Simulation summary

Mn$_{3}$Ga (#194) was studied in PBEsol+SOC (remark: not the ground state), where its density of states within about 0.2 eV of the Fermi level equals 1.510 states/eV per atom, its largest spin moment on one atom equals 1.040 μB and its largest orbital moment on one atom, in size equals 0.001 μB. As measured, Mn3Ga (I4/mmm) has an ordered moment of 3 μB (powder, for Mn, neutron diffraction). FePt$_{2}$Ni (#123) (ε$_{biax}$ = -1.5% in the (001) plane) was studied in PBEsol+DMFT, where its largest lasting moment of a d shell in the paramagnet equals 2.803 μB and its largest instantaneous moment of a d shell equals 2.973 μB. Within MS-PBEl, Ta$_{3}$Ru$_{3}$Pd$_{2}$ (#47) (ε$_{biax}$ = -2.25% in the (100) plane) is found to have a density of states within about 0.2 eV of the Fermi level of 0.701 states/eV per atom. Within DFT-HSE06, RbLiSiF$_{6}$ (#149) is found to have a density of 2.907 g/cm³, a mean distance to the nearest neighbour of 1.860 Å, a lattice constant a of 5.075 Å, a lattice constant c of 6.005 Å and a mean distance from the Si site to its 6 nearest neighbours of 1.699 Å. Hf$_{2}$Zr$_{4}$FeSn$_{2}$ (#38) was studied in MS-PBEl, where its volume equals 21.0 Å³/atom. TaV$_{3}$Au$_{8}$ (#71) was studied in DFT-HSE06, where its net magnetic moment equals 0.53 μB/atom. Within DFT-HSE06, Cs$_{2}$FeF$_{6}$ (#164) (opposite spins on successive (10$\bar{1}$0) layers) is found to have a net magnetic moment of 0.11 μB/atom. Mo2CrN (P63/mmc) was studied in AM05, where its net magnetic moment equals 0.30 μB/atom. Within PBEsol+DMFT, PtPdSi$_{2}$ (#225) is found to have a largest lasting moment of a d shell in the paramagnet of 0.011 μB, a largest instantaneous moment of a d shell of 0.736 μB and a mass enhancement of the quasiparticles of 1.004. Cu$_2$CoMnTe$_4$ (P$\bar{4}$2m) was studied in DFT-r2SCAN, where its net magnetic moment equals 0.00 μB/atom. Y2SO6 (I-42m) was studied in DFT-HSE06, where its formation energy equals -2.87 eV/atom. VW3S2Se6 (P-6m2) was studied in DFT (LDA), where its calculated band gap equals 0.00 eV. Within DFT-PBEsol, Pb$_{5}$S$_{4}$Se (#87) is found to have a calculated smallest direct gap of 0.188 eV. Within DFT (LDA), UPt4B (P6/mmm) is found to have a net magnetic moment of 0.34 μB/atom. TiZnGa (#194) was studied in DFT-HSE06, where its volume equals 15.2 Å³/atom. RbGeCl$_{3}$ (#38) was studied in DFT-PBEsol, where its formation energy equals -1.37 eV/atom. Within CHGNet 0.3.0 (machine-learned potential), SnSi$_{7}$ (#121) (cell parameters taken from GeSi$_{7}$) is found to have a lowest optical phonon at the zone centre (negative if imaginary) of 78.94 cm⁻¹. Within MACE-MPA-0 (machine-learned potential), FeGa$_{4}$Al (#140) is found to have an elastic constant C44 of 33.71 GPa, a Poisson's ratio (Hill average) of 0.252, a longitudinal speed of sound in a polycrystal of 4.383 km/s, a transverse speed of sound in a polycrystal of 2.523 km/s and an elastic Debye temperature of 335.6 K. CdHg$_{3}$S$_{4}$ (#160) (uniaxially strained by +2.4% along [11$\bar{2}$0]) was studied in DFT-r2SCAN, where its volume equals 26.1 Å³/atom. Ti$_{2}$TaNbNi$_{2}$Al$_{10}$ (#139) was studied in DFT-r2SCAN, where its density of states within about 0.4 eV of the Fermi level equals 0.635 states/eV per atom, its spin polarisation near the Fermi level equals 6.17 % and its largest spin moment on one atom equals 0.606 μB. Within DSH, C$_{12}$H$_{12}$N$_{2}$Se$_{2}$ (#2) is found to have a calculated smallest direct gap of 4.374 eV. Within GW (G0W0@r2SCAN), K$_{2}$LiAg$_{3}$V$_{2}$O$_{8}$ (#81) (biaxially strained by +2% in the (001) plane, cell otherwise fixed) is found to have a calculated band gap of 3.37 eV. Within DFT-PBEsol, Cr$_{3}$Fe (#223) (remark: doubtful; without LO-TO splitting) is found to have a highest zone-center phonon frequency of 302 cm-1. Within rVV10, SnSSe (#49) is found to have a volume of 31.1 Å³/atom.